Simulation summary

compound	space group	theory	remark	E_form [eV atom⁻¹]	observed
YZn3C2	P6/mmm, hexagonal	PBEsol	-	0.59	-
Mo4S3Se3Te2	P3m1, trigonal	LDA	doubtful: it includes the strain energy of another functional's geometry	-0.75	-
YAgV3O8	P3m1, trigonal	PBE+U	-	-2.39	-
ScGaN2	P3m1	PET-OMAD-S (machine-learned potential)	-	-1.14	-
AuIn4	Ccce, orthorhombic	r²SCAN	-	-0.16	-
Ba2Rh2N3F3	Fmm2, orthorhombic	SevenNet-l3i5 (machine-learned potential)	-	-1.26	-
Sc2TaNbO8	P2	MACE-MPA-0 (machine-learned potential)	-	-3.28	-
AlPt	R-3m, rhombohedral	PBE	-	-0.79	AlPt (P213): formation enthalpy = -199.9 kJ/mol (quoted from the de Boer and Pretorius compilations)
SnO2	P3221	r²SCAN	-	-1.45	SnO2 (P42/mnm): formation enthalpy = -577.6 kJ/mol (298 K)
GaAlNP	Pmc2_1, orthorhombic	PET-OMat-S (machine-learned potential)	-	-0.57	-
PbSnP2	P-6m2, hexagonal	PET-MAD-S 1.6 (machine-learned potential)	-	0.19	-
BiAl3O6	R3	PBEsol	-	-2.55	-
HgGaSeTe	P-6m2, hexagonal	PBE+D3(BJ)	-	-0.11	-
Fe3Co4PtNi4	Pmm2	PBEsol	-	-0.07	-
Cs2AuScCl6	P-3m1, trigonal	PBE	-	-1.90	-
GdAu4B	P6/mmm, hexagonal	PBE+U	-	-0.17	-
TaVO5	I4mm, tetragonal	r²SCAN	doubtful: it includes the strain energy of another functional's geometry	-2.57	-
Ba2SiGeF12	C2/m, monoclinic	BLYP	-	-3.34	-
SnGe3SSe2Te	Pmm2, orthorhombic	r2SCAN+SOC	doubtful: it includes the strain energy of another functional's geometry	-0.15	-
Ga2NP	P-3m1, trigonal	r²SCAN	doubtful: it includes the strain energy of another functional's geometry	0.07	-
ordered GeS0.5Te0.5	P4/mmm, tetragonal	LAK	doubtful: it includes the strain energy of another functional's geometry	0.16	-
PtPd2NiSi4	Pm, monoclinic	TPSS	doubtful: it includes the strain energy of another functional's geometry	-0.53	-
SrTaNb2O6	Amm2	LDA	-	-2.66	-
VTiSi2	Pmmm, orthorhombic	PBEsol	-	-0.49	-
CsRbGeBr3I3	C2, monoclinic	PBE	-	-1.23	-
Ti6TaVC4	Cm	PBE	-	-0.65	-
CuInSi2O6	C2/c, monoclinic	PBEsol	-	-2.08	-
InB3N2P2	Imm2	PBE+D3(BJ)	-	0.10	-
Na2SnV3O8	Cc	PBE+U	-	-2.27	-
Ge2Pb3C3Sn2	R3m, rhombohedral	r²SCAN	doubtful: it includes the strain energy of another functional's geometry	0.94	-
In4NSb3	P3m1, trigonal	PBEsol	-	0.20	-
Mn3Fe3Zr2N2	P-4m2, tetragonal	LDA	-	-0.61	-